Computed values

Task: estimate the PBEsol result for Ir2InPb (space group P4/mmm, No. 123) (in the Ir2InGa lattice).
Answer: calculated energy band gap 0.00 eV

Q: What does HSE06 give for CaZn7S5Se3 (space group P3m1)?
A: The calculated energy band gap is 2.41 eV.

Q: What does LDA give for LiGaSeS (space group I212121, No. 24) (-1.5% (001) biaxial strain)?
A: The calculated energy band gap is 2.46 eV.

Task: estimate the GW (G0W0 from r2SCAN) result for wulfenite (lead molybdate) (space group I41/a, No. 88).
Answer: calculated energy band gap 4.42 eV

Task: estimate the AK13 result for BaGa2O4 (barium gallate) (space group Ama2, No. 40).
Answer: calculated energy band gap 4.96 eV

Q: What does MS-PBEl give for BaCa2P2 (space group P-3m1, No. 164) (under uniaxial strain of -1.5% in the [11-20] direction)?
A: The calculated energy band gap is 1.83 eV.

Task: estimate the GW (G0W0 from r2SCAN) result for MgNbVO2F8 (space group Cm, No. 8).
Answer: calculated energy band gap 6.81 eV

Task: estimate the TM result for Pb2SnSe2Te (space group P-3m1, No. 164) (remark: doubtful: the gap is so narrow that the bands may be crossed or inverted).
Answer: calculated energy band gap 0.12 eV

Q: What does B1WC give for CaAl2O4 (monocalcium aluminate) (space group P21/m, No. 11) (under uniaxial strain of -1.2% in the [100] direction)?
A: The calculated energy band gap is 6.65 eV.

Q: What does HSE06 give for BaAgGe3 (space group Fmm2, No. 42)?
A: The calculated energy band gap is 0.00 eV.

Q: What does HSE06 give for Rb2TeS2F4 (space group C2/m, No. 12)?
A: The calculated energy band gap is 2.73 eV.

Task: estimate the WC result for ScRhZn2 (space group I4/mmm, No. 139) (in the ScRhCu2 lattice).
Answer: calculated energy band gap 0.00 eV

Task: estimate the MVS result for Fr2CuBr5 (space group P4/mmm, No. 123).
Answer: calculated energy band gap 0.00 eV

Q: What does HISS give for NbV2Si6 (space group C222)?
A: The calculated energy band gap is 0.00 eV.

Task: estimate the PBEsol result for LaYCu2 (space group Amm2, No. 38).
Answer: calculated energy band gap 0.00 eV

Task: estimate the HSE06 result for Li3SbSe2S2 (space group Fmm2, No. 42).
Answer: calculated energy band gap 2.68 eV

Q: What does PBEsol give for cristobalite-type AlPO4 (space group I-4) (+2.25% uniaxial strain along [100], other dimensions held)?
A: The calculated energy band gap is 5.66 eV.
As measured, unstrained AlPO4 (phase not stated) has an optical gap of 8.1 eV.

Task: estimate the HSE06 result for Ti4Pt4PbSi3 (space group I-42m) (on the lattice of Ti4Pt4GeSi3).
Answer: calculated energy band gap 1.55 eV

Task: estimate the HSE06 result for AgCuZnSnTe4 (space group I-4, No. 82) (in the AgCuZnGeTe4 lattice).
Answer: calculated energy band gap 0.49 eV

Q: What does HSE06 give for KBa2SbO (space group P4/mmm, No. 123)?
A: The calculated energy band gap is 0.86 eV.

Q: What does HSE06 give for kesterite MgCu2SnSe4 ([110], [001] shear strain component = +3%)?
A: The calculated energy band gap is 0.92 eV.

Q: What does r2SCAN give for LiNbO3-type zinc metagermanate?
A: The calculated energy band gap is 2.45 eV.

Q: What does RS-DDH give for In3AsS3 (space group Cm) (+4.5% uniaxial strain along [001])?
A: The calculated energy band gap is 0.96 eV.

Task: estimate the GW (G0W0 from HSE06) result for RuAl2 (space group Fddd, No. 70) (under uniaxial strain of -0.75% in the [010] direction).
Answer: calculated energy band gap 1.10 eV
In experiments on unstrained RuAl2 (Fddd), the band gap is 0.3 eV (polycrystal, 95% dense, Arrhenius fit of resistivity above 500 K).